Computed values

Compound	Symmetry	System	Method	Remark	Result	expt.
PbCdLa	P6₃mc, no. 186	-	DFT (PBEsol)	-	atomic volume 27.7 Å3/atom	-
U3O8	Cmmm	-	DFT (PBEsol)	-	atomic volume 14.9 Å3/atom	U3O8 (C222): volume = 15.08 Å³/atom (diffraction)
rhombohedral double perovskite BiBa₂SbO₆	-	+1% (0001) biaxial strain, out-of-plane dimension fixed	HSE06 hybrid DFT	-	⟨dNN⟩ 2.196 Å; shortest center-to-vertex distance in the Ba coordination polyhedron 2.780 Å; largest Ba–ligand distance in the first coordination shell 2.780 Å	-
Cd₂Mg₂CsAs₃	P4mm, no. 99	-	HSE06 hybrid DFT	-	transverse acoustic velocity vT in polycrystalline form 1.887 km s⁻¹; θD^el 206.2 K	-
Y₄As₃	R3̄m, no. 166	at 4 gigapascals	optPBE-vdW	-	theoretical electronic band gap 0.00 eV	-
Li₂MgSiS₄	I4̄2m, no. 121	-	DFT-LDA	-	lowest Γ-point phonon frequency excluding acoustic modes (imaginary reported as negative) 102.5 cm^-1	-
Sc2YSe	R3m	-	r2SCAN meta-GGA	-	atomic volume 25.6 Å3/atom	-
CFC-12	Fdd2, no. 43	at 1 gigapascals	HSE06+BSE	-	binding energy Eb of the lowest-energy direct exciton 3.344 eV; index of refraction n at a wavelength of 589 nm accounting for electron-hole attraction 1.635	-
AgC2N3	Pnma	-3% biaxial strain in the (001) plane	r2SCAN meta-GGA	-	lattice parameter a 15.56 Å; b lattice parameter 3.402 Å; c 6.478 Å; mass per unit volume 3.368 g/cc; ⟨dNN⟩ 1.336 Å; shortest center-to-vertex distance in the Ag coordination polyhedron 2.054 Å	AgC2N3 (Pnma): a = 16.133, b = 3.612, c = 5.983 Å (diffraction, on the paper's own axes)
In₃AgZr₄	P4/mmm, no. 123	-	SevenNet-0 (machine-learned potential)	-	elastic stiffness constant C44 44.75 GPa; ν_VRH 0.395; longitudinal wave speed cL in a polycrystal 4.155 km s⁻¹; transverse acoustic velocity vT in polycrystalline form 1.728 km s⁻¹; θD^el 207.9 K	-
YScO4	Cm	+0.5% biaxial strain in the (001) plane	rSCAN	-	reciprocal of the direction-averaged inverse hole effective mass 1.895 m₀	-
MgHf₂C	Cmcm, no. 63	-	PET-OMAD-S (machine-learned potential)	-	ΔHf -0.50 eV per atom	-
silicon dioxide	P2₁2₁2₁, no. 19	ε_biax = -1% in the (001) plane	DFT (PBEsol)	-	atomic volume 14.6 Å3/atom	unstrained SiO2 (P212121): volume = 15.57 Å³/atom (diffraction)
Zn₆S₂Te₃Se	P1, no. 1	at 2 gigapascals	HSE06 hybrid DFT	-	lattice parameter a 7.045 Å; b lattice parameter 7.062 Å; c 7.062 Å; mass per unit volume 5.312 g/cc; ⟨dNN⟩ 2.418 Å; shortest center-to-vertex distance in the S coordination polyhedron 2.319 Å	-
YKCs₂Br₆	Fm3̄m, no. 225	+3.6% (001) biaxial strain, out-of-plane dimension fixed	DFT (PBEsol)	-	effective mass of electrons 0.37 m₀	-
Cu₂SiSe₃	Cm, no. 8	Cm configuration, 56% heteroatomic pairs	HSE06 hybrid DFT	doubtful: it includes the strain energy of another functional's geometry	relative energy E_rel (reference: Imm2 ordering) 0.002 meV per atom	-
CdAu₄Hf	C2/m, no. 12	-	MACE-MPA-0 (machine-learned potential)	-	atomic volume 19.0 Å3/atom	-
CClF3	Cmc21	at 3 GPa	DFT-LDA	-	theoretical electronic band gap 6.58 eV	-
Al₁₀Cu₂MoW₃	P4/mmm, no. 123	ε_biax = -1% in the (001) plane	DFT (PBEsol)	-	elastic strain energy 3.651 meV per atom; average in-plane normal stress (+ tensile, − compressive) -4.024 GPa	-
Ag2AlBSe4	I-4	-	DFT (PBEsol)	-	effective mass of electrons 0.13 m₀	-
KMnVF6	P312	-	CHGNet 0.3.0 (machine-learned potential)	without LO-TO splitting	highest-frequency Γ mode without LO–TO splitting 392 cm^-1	-
Al₃TiN₄	Pm3̄m, no. 221	-	LDA (VWN)	-	mean density of states in a window of roughly ±0.2 eV centred on EF 0.171 states/eV per atom	-
C₈H₇ClO₂Ru	P1̄, no. 2	ε_biax = +3% in the (001) plane	optB88-vdW	-	theoretical smallest direct gap 2.682 eV	-
RhCoAgF₆	P312, no. 149	-	HSE06 hybrid DFT	-	theoretical electronic band gap 3.48 eV	-
BiSnIn₂Au	P3m1, no. 156	-	BLYP	-	mean density of states in a window of roughly ±0.2 eV centred on EF 0.505 states/eV per atom	-
C₄H₅ClN₂O₄	P2₁/c, no. 14	at 3 gigapascals	r²SCAN+rVV10	-	effective mass of electrons 3.20 m₀	-
FePbTeO6	P-31m	-	mBEEF	-	mean density of states in a window of roughly ±0.4 eV centred on EF 0.240 states/eV per atom; near-EF spin polarization -72.87 %; largest local spin magnetic moment μ_spin 1.893 Bohr magnetons	-
CdRh₆Ir	P4/mmm, no. 123	-	HSE06 hybrid DFT	-	compression modulus 254 GPa	-
RbLi2LaCl6	R-3	-	DFT (PBEsol)	doubtful	reciprocal of the direction-averaged inverse hole effective mass 1.629 m₀	-
TaYN₂O	Pmc2₁, no. 26	at 20 gigapascals	DFT (PBEsol)	-	theoretical electronic band gap 0.72 eV	TaYN2O (alloy, Pnma) at ambient pressure: band gap = 2.1 eV (diffuse reflectance)
SrCaSnGeSe4	P1	-	r2SCAN meta-GGA	-	atomic volume 28.2 Å3/atom	-
Cu₆Pt₅Ni₃Co₂	P1, no. 1	P1 configuration, 41% heteroatomic pairs	BEEF-vdW	-	magnetic moment per atom 0.36 μB per atom	-